First-principles data

CsBiTe2 (R-3m, No. 166); DD-r²SCANH with spin-orbit coupling; theoretical band gap: 1.0 eV
KTaN2 (Pna21); r²SCAN+rVV10; theoretical band gap: 2.9 eV; vs measured: KTaN2 (Pbca): band gap = 2.5 eV (powder, diffuse reflectance)